{"compound": "orthorhombic strontium hydroxide (Sr(OH)2)", "space_group": "#62", "method": "PBE0", "lattice parameter a [Å]": 9.962, "b [Å]": 3.929, "unit cell dimension c [Å]": 6.049}
{"compound": "monoclinic Cs3Nb2AsSe11", "space_group": "#9", "method": "MS2", "cell volume per atom [A^3/atom]": 32.8, "lab value": "volume 31.08 Å³/atom (diffraction)"}
{"compound": "spinel zinc thiochromite", "method": "r2SCANh", "formation energy per atom [eV per atom]": -1.14}
{"compound": "orthorhombic rubidium tetrachlorocuprate (Rb2CuCl4)", "space_group": "#64", "method": "B3LYP", "calculated Eg [eV]": 2.80}
{"compound": "wurtzite CdS", "space_group": "P63mc", "method": "PBE+D3", "clamped-ion dielectric permittivity ε(∞)": 6.02, "lab value": "electronic permittivity 5.26"}
{"compound": "corundum-type rhodium(III) oxide", "method": "revPBE+D3", "calculated Eg [eV]": 0.59, "lab value": "band gap 1.4 eV (I)"}
{"compound": "alpha-Zr", "space_group": "P63/mmc", "method": "PBE0", "lattice parameter a [Å]": 3.255, "unit cell dimension c [Å]": 5.133, "lab value": "a = 3.23, c = 5.14 Å (hcp, 298 K)"}
{"compound": "orthorhombic LuNiSi3", "space_group": "#65", "method": "revPBE+D3", "lattice parameter a [Å]": 3.826, "b [Å]": 20.669, "unit cell dimension c [Å]": 3.809}
{"compound": "villiaumite (sodium fluoride)", "method": "LAK", "cell volume per atom [A^3/atom]": 11.7, "lab value": "volume 12.49 Å³/atom (341 K, diffraction)"}
{"compound": "rock-salt CsH", "space_group": "Fm-3m", "method": "vdW-DF-cx", "calculated smallest direct gap [eV]": 2.33, "lab value": "band gap 4.4 eV (at zero pressure)"}
{"compound": "B3 aluminum antimonide", "method": "DFT-PBEsol", "calculated Eg [eV]": 1.14, "lab value": "band gap 1.63 eV (300 K)"}
{"compound": "NaCl-type rubidium bromide", "method": "revPBE+D3", "shear modulus (isotropic average) [GPa]": 6.07, "aggregate Young's modulus [GPa]": 15.6, "aggregate Poisson's ratio": 0.283, "elastic modulus C11 [GPa]": 31.1, "elastic modulus C12 [GPa]": 2.4, "elastic modulus C13 [GPa]": 2.4, "lab value": "shear modulus 6.5 GPa (polycrystal, 298 K), Young's modulus 17 GPa (polycrystal, 298 K), Poisson's ratio 0.296 (298 K, adiabatic, Hill average of single-crystal elastic constants, ultrasonic), C11 31.52 GPa (cubic, single crystal, 300 K), C12 4.8 GPa (single crystal)"}
{"compound": "Sr3Cu2Sc2O5S2", "space_group": "I4/mmm", "method": "r2SCAN+D4", "calculated Eg [eV]": 2.33, "lab value": "band gap 3.14 eV (undoped)"}
{"compound": "orthorhombic BaY2ZnO5", "space_group": "#62", "method": "revPBE", "remark": "of the electrons alone, at long wavelengths", "index of refraction": 2.12, "birefringence": 0.0232}
{"compound": "YAG garnet", "method": "MS2", "longitudinal sound speed cl [km/s]": 8.54, "S-wave velocity VS [km/s]": 4.92, "Debye temperature TD [K]": 736, "lab value": "longitudinal speed of sound 8.6 km/s (Voigt-Reuss-Hill average of measured elastic constants), transverse speed of sound 4.94 km/s (garnet, 298 K, zero-pressure intercept of fit to high-pressure data, sideband fluorescence), Debye temperature 750 K (single crystal)"}
{"compound": "Cr3Ir", "space_group": "Pm-3n", "method": "BLYP", "longitudinal sound speed cl [km/s]": 5.31, "S-wave velocity VS [km/s]": 2.83, "Debye temperature TD [K]": 395, "lab value": "Debye temperature 449 K (calorimetric, specific heat)"}
{"compound": "B1 yttrium antimonide", "method": "r2SCAN, corrected for spin-orbit coupling", "formation energy per atom [eV per atom]": -1.40, "lab value": "formation enthalpy -249.3 kJ/mol (powder, high-temperature direct synthesis calorimetry)"}
{"compound": "awaruite (FeNi3)", "method": "rVV10", "spin moment at the Fe site [μ_B]": 2.87, "spin moment at the Ni site [μ_B]": 0.69, "lab value": "ordered moment 2.99 μB (Cu3Au type, for Fe, ordered state), ordered moment 0.62 μB (for Ni, neutron diffraction)"}
{"compound": "Au", "space_group": "Fm-3m", "method": "r2SCAN+rVV10", "compression modulus [GPa]": 168, "lab value": "bulk modulus 166 GPa (298 K)"}
{"compound": "monoclinic Na2CdSnS4", "space_group": "#5", "method": "hybrid DFT (HSE06)", "formation energy per atom [eV per atom]": -0.89}
{"compound": "monoclinic Pb7Bi4Se13", "space_group": "#12", "method": "revPBE+D3", "remark": "D3 may have made this false", "lattice parameter a [Å]": 14.051, "b [Å]": 4.235, "unit cell dimension c [Å]": 23.695, "lattice angle β [degrees]": 97.40, "lab value": "a = 13.991, b = 4.262, c = 23.432 Å (300 K, on the paper's own axes)"}
{"compound": "palladosilicide (palladium silicide)", "method": "BEEF-vdW, with its ensemble's spread", "formation energy per atom [eV per atom]": -0.63, "lab value": "formation enthalpy -240 kJ/mol (298 K)"}
{"compound": "AlB2-type yttrium diboride", "method": "r2SCANh", "lattice parameter a [Å]": 3.296, "unit cell dimension c [Å]": 3.861, "lab value": "a = 3.298 Å (AlB2 type)"}
{"compound": "hexagonal YAlO3", "space_group": "P63/mmc", "system": "on the r2SCAN structure", "method": "CAM-B3LYP", "calculated smallest direct gap [eV]": 9.02}
{"compound": "hcp magnesium", "method": "r2SCAN+rVV10", "cohesive energy (Ec) [eV per atom]": 1.82, "lab value": "cohesive energy 1.5 eV per atom (hcp, 298 K)"}
{"compound": "alpha-tin", "space_group": "#227", "system": "at the r2SCAN geometry", "method": "RPA", "compression modulus [GPa]": 47, "lab value": "bulk modulus 43 GPa (diamond cubic (alpha))"}
{"compound": "orthorhombic barium bromide", "method": "DFT-PBEsol", "cell volume per atom [A^3/atom]": 32.7, "lab value": "volume 33.90 Å³/atom (diffraction)"}
{"compound": "cubic cadmium fluoride", "method": "BEEF-vdW", "formation energy per atom [eV per atom]": -2.31, "lab value": "formation enthalpy -700 kJ/mol (298 K, thermochemical tables)"}
{"compound": "tetragonal CsAg5Te3", "space_group": "#136", "system": "lattice parameters and atomic positions from r2SCAN+rVV10", "method": "PBE0", "calculated smallest direct gap [eV]": 1.15}
{"compound": "Sr(NO3)2", "space_group": "Pa-3", "method": "vdW-DF2", "compression modulus [GPa]": 34, "lab value": "bulk modulus 33.7 GPa (at 293 K)"}
{"compound": "covellite copper(II) sulfide", "space_group": "#194", "method": "DFT (r2SCAN)", "remark": "without LO-TO splitting", "highest Γ-point phonon frequency [1/cm]": 450, "lab value": "CuS (hexagonal, P63/mmc): highest zone-centre phonon 474 cm⁻¹ (film, Raman spectroscopy)"}
{"compound": "CuAu-type NbIr", "method": "rVV10", "formation energy per atom [eV per atom]": -0.53}